With r2SCAN, Reuss's bound at 300 K, we obtain for β-copper pyrovanadate a r2SCAN-calculated K_Reuss at 300 K of 66.0 GPa. Experiment gives Cu2V2O7 (C2/c) a bulk modulus of 53.9 GPa (single crystal, single-crystal X-ray diffraction in helium).